First-principles data

* PtSe4Sn in P-3m1, No. 164, neutral native Pt interstitial, 24-atom supercell: PBE+D3(BJ) D(E) averaged from about 0.4 eV below to about 0.4 eV above EF 0.234 states/eV per atom
* TaNbTe4 in P-6m2, neutral Te vacancy (next to 3 Nb), 24-atom cell: PBE+D3(BJ) (remark: doubtful) D(E) averaged from about 0.4 eV below to about 0.4 eV above EF 0.590 states/eV per atom
* N3Nb2Ta in P-6m2, No. 187, neutral vacancy on the Ta sublattice, 24-atom supercell: AM05 D(E) averaged from about 0.4 eV below to about 0.4 eV above EF 0.268 states/eV per atom
* Ge3Si5W4 in Amm2, No. 38, neutral vacancy on the W sublattice (next to 6 Ge and 4 Si), 24-atom supercell: BLYP D(E) averaged from about 0.4 eV below to about 0.4 eV above EF 0.236 states/eV per atom
* Mo3ReS8 in Pmm2, neutral S-on-Mo antisite (site 3 of 3), 24-atom cell: PBE+rVV10L D(E) averaged from about 0.4 eV below to about 0.4 eV above EF 0.404 states/eV per atom
* Ge2PbSn in P-4m2, No. 115, P incorporated on the Ge sublattice, 12.5% P doping: GGA-PBE D(E) averaged from about 0.4 eV below to about 0.4 eV above EF 0.202 states/eV per atom
* HfSe4Ta, Cl incorporated on the Se sublattice (next to 1 Hf and 2 Ta) in a sheet, with 4.17% chlorine and -3% equibiaxial strain in the sheet plane: r²SCAN D(E) averaged from about 0.4 eV below to about 0.4 eV above EF 0.237 states/eV per atom
* GaAlNAs in R3m, neutral Ga vacancy, 28-atom cell: r²SCAN D(E) averaged from about 0.4 eV below to about 0.4 eV above EF 0.166 states/eV per atom
* Si8TaTi3 in Cm, No. 8, neutral C in an interstitial position, 24-atom supercell: revPBE D(E) averaged from about 0.4 eV below to about 0.4 eV above EF 0.382 states/eV per atom
* In3La in Pm-3m, No. 221: GGA-PBEsol D(E) averaged from about 0.4 eV below to about 0.4 eV above EF 0.473 states/eV per atom
* Ag5O6Pb2 in P-31m, No. 162, neutral vacancy on the O sublattice, 26-atom supercell: r²SCAN D(E) averaged from about 0.4 eV below to about 0.4 eV above EF 0.171 states/eV per atom
* Cr4Mo3N8W in P-3m1, No. 164: GGA-PBEsol (remark: doubtful) D(E) averaged from about 0.4 eV below to about 0.4 eV above EF 0.642 states/eV per atom
* CN5Ti6 in P2/m, No. 10: LDA D(E) averaged from about 0.4 eV below to about 0.4 eV above EF 0.396 states/eV per atom
* rocksalt scandium phosphide in Fm-3m, No. 225: GGA-PBEsol D(E) averaged from about 0.4 eV below to about 0.4 eV above EF 0.146 states/eV per atom
* Se4Te2Ti3 in P-3m1, No. 164: optB88-vdW D(E) averaged from about 0.4 eV below to about 0.4 eV above EF 0.413 states/eV per atom
* AlCu in R-3m, No. 166, neutral Cu-on-Al antisite, 32-atom supercell: GGA-PBE D(E) averaged from about 0.4 eV below to about 0.4 eV above EF 0.354 states/eV per atom
* Ge4SiSn5 in Cm, No. 8, Ga incorporated on the Sn sublattice (site 3 of 5), substituted fraction x = 1/15: GGA-PBEsol D(E) averaged from about 0.4 eV below to about 0.4 eV above EF 0.110 states/eV per atom
* C2MoNb in P-3m1, No. 164, Ta incorporated on the Nb sublattice, 25% Ta doping: AM05 D(E) averaged from about 0.4 eV below to about 0.4 eV above EF 0.616 states/eV per atom
* Ga2Al2N3As in Cm, Pb substituting for Ga (3-fold site), 12.5% Pb: LDA (remark: doubtful) D(E) averaged from about 0.4 eV below to about 0.4 eV above EF 0.087 states/eV per atom
* Al8CoPtRh4Ru2 in I4mm, No. 107: r²SCAN D(E) averaged from about 0.4 eV below to about 0.4 eV above EF 0.237 states/eV per atom, spin polarization ratio near the Fermi energy 4.46 %, maximum atom-resolved spin moment 1.150 Bohr magnetons
* NbS3SeW in P3m1, No. 156, Br incorporated on the S sublattice (site 3 of 3), 16.7% Br doping: vdW-DF D(E) averaged from about 0.4 eV below to about 0.4 eV above EF 0.588 states/eV per atom
* NbS2Te2W in P-6m2, No. 187: optB88-vdW D(E) averaged from about 0.4 eV below to about 0.4 eV above EF 0.530 states/eV per atom
* WN in P63mc, neutral N vacancy, 36-atom cell: r²SCAN D(E) averaged from about 0.4 eV below to about 0.4 eV above EF 0.624 states/eV per atom
* FeCu in P4/mmm: GGA-PBE D(E) averaged from about 0.4 eV below to about 0.4 eV above EF 0.839 states/eV per atom, spin polarization ratio near the Fermi energy -58.01 %, maximum atom-resolved spin moment 2.611 Bohr magnetons; vs measured: Fe0.5Cu0.5 (alloy, Fm-3m): ordered moment = 2.35 μB (for Fe, low-temperature saturation magnetization)
* vanadium arsenide in P63/mmc, No. 194: GGA-PBE D(E) averaged from about 0.4 eV below to about 0.4 eV above EF 0.722 states/eV per atom
* CHfMoO in P3m1, No. 156, Nb incorporated on the Hf sublattice, 11.1% Nb doping: GGA-PBE D(E) averaged from about 0.4 eV below to about 0.4 eV above EF 0.463 states/eV per atom
* CoCu2 in Fm-3m, Ru substituting for Co, 25% Ru: LAK D(E) averaged from about 0.4 eV below to about 0.4 eV above EF 0.449 states/eV per atom, spin polarization ratio near the Fermi energy -30.16 %, total spin moment per cell 7.979 Bohr magnetons, maximum atom-resolved spin moment 1.994 Bohr magnetons
* PtS4V in P-3m1, No. 164: LDA D(E) averaged from about 0.4 eV below to about 0.4 eV above EF 0.472 states/eV per atom, spin polarization ratio near the Fermi energy 53.08 %, maximum atom-resolved spin moment 1.015 Bohr magnetons
* WVC2 in Pmm2: SCAN D(E) averaged from about 0.4 eV below to about 0.4 eV above EF 0.651 states/eV per atom
* Br4Cr3O4V, sheet: GGA-PBE (remark: doubtful) D(E) averaged from about 0.4 eV below to about 0.4 eV above EF 0.279 states/eV per atom, spin polarization ratio near the Fermi energy 99.95 %, ΔE_mix vs. isostructural 2D VOBr and 2D CrOBr 4.804 meV atom⁻¹
* Mo2GaC MAX phase in P63/mmc, neutral Ga vacancy, 32-atom cell: r²SCAN D(E) averaged from about 0.4 eV below to about 0.4 eV above EF 0.536 states/eV per atom
* NbWS2Se2 in P3m1, P substituting for S (next to 3 Nb), 1 in 8: PBE+D3(BJ) D(E) averaged from about 0.4 eV below to about 0.4 eV above EF 0.382 states/eV per atom